Formula, Space group, System, experiment, Functional, Remark, Result
Gd₃MoO₆, #148, -, -, PET-OMat-S (machine-learned potential), -, C44 51.39 GPa; Poisson's ratio (Hill) 0.330; polycrystalline P-wave velocity 5.303 km s⁻¹; transverse acoustic velocity v_T in polycrystalline form 2.672 km s⁻¹; Debye characteristic temperature from elastic data 360.8 K
Rb₂NaRhH₆, #164, -, -, rev-vdW-DF2, -, cell volume per atom 17.5 Å3/atom
AgCuC₂, #12, -, -, r2SCAN meta-GGA, -, density of electronic states g(E) within roughly 0.2 eV on either side of the Fermi level 0.351 states/eV per atom; ⟨v_F⟩ 6.099 10⁵ m/s; G_VRH 35.38 GPa; Hill-averaged Young's modulus 98.20 GPa; direction-averaged ω_p 5.902 eV; ρ × λ (directional average) 9.535 10⁻¹⁶ Ω m²
ordered Ba₀.₅Sr₀.₅MoO₄, #6, -, "Ba0.5Sr0.5MoO4 (alloy, I41/a): band gap = 4.71 eV (nanostructure, UV-visible absorption)", HSE06 hybrid DFT, -, calculated band gap 5.65 eV
LuIr₃B₂, #191, -, -, HSE06 hybrid DFT, -, cell volume per atom 13.1 Å3/atom
Hg5ZnS5Te, Cm, on the lattice of Pb5ZnS5Te, -, HSE06 hybrid DFT, -, calculated band gap 0.72 eV
AgCu₂PS₄, #31, -, -, r2SCANh, -, calculated min. direct gap 2.415 eV
TiRh₂Ge₂, #139, +3% isotropic strain within the (001) plane, -, r2SCAN meta-GGA, -, lowest ω_opt(Γ) (< 0 if imaginary) 30.39 cm⁻¹
GaAlS2Se, Cm, -, -, PET-OMAD-S (machine-learned potential), -, G_VRH 18.25 GPa; Hill-averaged Young's modulus 45.69 GPa; Poisson's ratio (Hill) 0.252; polycrystalline P-wave velocity 3.936 km s⁻¹; transverse acoustic velocity v_T in polycrystalline form 2.267 km s⁻¹; Debye characteristic temperature from elastic data 265.7 K
TiTa4Mo, C2/m, -1.5% uniaxial strain along [100], -, DFT (PBEsol), without LO-TO splitting, highest phonon wavenumber at q = 0 (without LO–TO splitting) 238 cm⁻¹
cubic zinc monoselenide, -, -, band gap = 2.8 eV (bulk), HSE06 hybrid DFT, -, calculated band gap 2.43 eV
ZrGeC₂, #156, -, -, PET-OMAD-S (machine-learned potential), -, lowest ω_opt(Γ) (< 0 if imaginary) 106.3 cm⁻¹
Nb₃TiMo₄, #123, -, -, HSE06 hybrid DFT, without LO-TO splitting, highest phonon wavenumber at q = 0 (without LO–TO splitting) 282 cm⁻¹
half-Heusler ZrIrAs, -, -, -, MN15-L, -, calculated band gap 1.09 eV
Pt₂Al₃, #139, using the Co₂Al₃ cell parameters, -, r2SCAN meta-GGA, -, calculated band gap 0.00 eV
Tl₂Pb₂S₃, #12, +2% isotropic strain within the (001) plane, -, r2SCAN+rVV10, -, longest Tl–X distance (X = first-shell neighbor) 3.273 Å; lattice strain Δd/d_0 of the (001) planes -1.678 %